crystal	symmetry	theory	remark	ΔEf [eV/atom]	experiment
CaGa2	Fd-3m	r2SCAN	-	-0.5	CaGa2 (P63/mmc): formation enthalpy = -116 kJ/mol (give or take 0.05, at 298 K, by liquid-gallium solution calorimetry)
ordered In0.5Al0.5Sb	P3m1	SCAN	doubtful: it includes the strain energy of another functional's geometry	-0.2	-
Ga3PNSb	Imm2	LDA	doubtful: it includes the strain energy of another functional's geometry	-0.1	-
Ag3Cu3Sn2	Pm	PET-MAD-S 1.6 (machine-learned potential)	-	0.1	-
HfSiC2	P6_3mc	LDA	-	0.0	-
BaZrPb2O7	Imma	LAK	doubtful: it includes the strain energy of another functional's geometry	-2.1	-
BaNi2AsSb	I4mm	PBEsol	-	-0.6	-
ordered SiS0.25Se1.75	C2	r2SCAN	-	-0.5	-
ZrTaC2	P4/mmm	MACE-MPA-0 (machine-learned potential)	-	-0.8	-
ZnSnO2	P4mm	LDA	-	-1.5	-
SrCaTi2O6	Fm-3m	AM05	doubtful: it includes the strain energy of another functional's geometry	-3.3	-
Be2SeSO2	R3m	r2SCAN	doubtful: it includes the strain energy of another functional's geometry	-0.7	-
AlTaO4	P1	PBE	-	-2.8	-
Cs2ZrF4I2	P4/mmm	PBE	-	-2.3	-
CsAuF2	R-3m	revPBE	-	-1.5	-
ordered In0.875Ga0.125As	Pmm2	PBEsol	-	-0.2	-
PdFe2CoNi8	P4/mmm	PBE	-	0.0	-
ordered AlAs0.5Sb0.5	R3m	PBE	-	-0.3	-
AgReS4	I41/amd	PW91	doubtful: it includes the strain energy of another functional's geometry	0.0	-
Al2NP	P-6m2	LDA	-	-0.1	-
ZrNbN2	P-6m2	PET-OMAD-S (machine-learned potential)	-	-1.6	-
PbSi3Ge4	P3m1	PBEsol	-	0.1	-
AuGa3	Amm2	r2SCAN	doubtful: it includes the strain energy of another functional's geometry	0.0	-
BiSe	P6_3/mmc	r²SCAN+D3(BJ)	doubtful: it includes the strain energy of another functional's geometry	-0.1	BiSe (P-3m1): formation enthalpy = -48.1 kJ/mol (298.15 K, direct synthesis calorimetry)
Hg3SeTe2	C222	r²SCAN+D4	doubtful: it includes the strain energy of another functional's geometry	-0.2	-
K2SnBr6	P4/mnc	PET-MAD-S 1.6 (machine-learned potential)	-	-1.5	K2SnBr6 (phase not stated): formation enthalpy = -1218 kJ/mol (298 K)
ZrSi3O8	P2/m	MACE-MPA-0 (machine-learned potential)	-	-2.8	-
In3Ga3PAs5	Pmm2	PBEsol	-	-0.2	-
Ga3P2Sb	P3m1	PBE	-	-0.3	-
ordered Zr0.5Ti0.5O2	C2	LDA	doubtful: it includes the strain energy of another functional's geometry	-3.3	ZrTiO4 (Pbcn): formation enthalpy = -2024.1 kJ/mol (298 K)
CaGeCl4	P4/nmm	revTPSS	doubtful: it includes the strain energy of another functional's geometry	-1.5	-
TiV2RuO6	R3	PBEsol	-	-2.2	-